Simulation summary

According to DFT-PBEsol, the tungsten molybdenum oxide WMoO<sub>6</sub> [Pmm2] has an E<sub>f</sub> of -2.10 eV atom⁻¹.
According to DFT-PBE, the Na-Eu-Cd compound NaEuCd<sub>2</sub> [P4/mmm] has an E<sub>f</sub> of -0.20 eV atom⁻¹.
At the PET-OMat-S (machine-learned potential) level, the Mn-Fe-Pt-Ni compound MnFe<sub>2</sub>PtNi<sub>8</sub> [P4mm] shows a VRH shear modulus G of 94.36 GPa, a Hill Young's modulus E<sub>H</sub> of 226.5 GPa, a c<sub>11</sub> of 198.6 GPa, a c<sub>12</sub> of 81.81 GPa, a c<sub>13</sub> of 91.88 GPa and a c<sub>33</sub> of 207.0 GPa.
According to DFT-r2SCAN, SrSbP [P4/nmm] (ε<sub>biax</sub> = +0.8% in the (001) plane) has an ε<sub>zz</sub> (z normal to the (001) plane) of -0.144 %.
At the DFT-r2SCAN level, the gold indium chromium sulfide AuInCr<sub>4</sub>S<sub>8</sub> [F-43m] (collinear AFM, moments changing sign from one (001) plane to the next) shows a magnetic moment per atom of 0.00 μB per atom.
At the PBE+D3(BJ) level, Se [P3<sub>1</sub>21] shows a theoretical energy band gap of 0.44 eV. In the lab, it shows a band gap of 1.8 eV (grey (trigonal)).
At the DFT (LDA) level, Ge<sub>3</sub>Si [P3m1] shows a lowest optical phonon frequency at Γ (imaginary shown as negative) of 63.93 1/cm.
According to DFT (LDA), LuF3 [P-3m1] (-3.6% uniaxial strain along [0001]) (remark: without LO-TO splitting) has a highest Γ-point phonon frequency of 587 1/cm. Experimentally, unstrained LuF3 (Pnma) has a highest zone-centre phonon of 528 cm⁻¹ (295 K, polarized Raman).
According to PET-MAD-S 1.6+D3(BJ) (machine-learned potential), In<sub>2</sub>SeS [R3m] has a cell volume per atom of 27.8 Å³ per atom.
According to MACE-MPA-0 (machine-learned potential), the strontium lead titanium oxide SrPbTi<sub>2</sub>O<sub>6</sub> [Cmcm] has a θ<sub>D</sub>^el of 522.2 K.
At the DFT-PBEsol level, GeTiO<sub>4</sub> [Cmmm] shows a theoretical energy band gap of 1.21 eV.
According to PET-OMAD-S (machine-learned potential), Nb<sub>2</sub>TaCN<sub>2</sub> [P-6m2] has an E<sub>f</sub> of -1.03 eV atom⁻¹.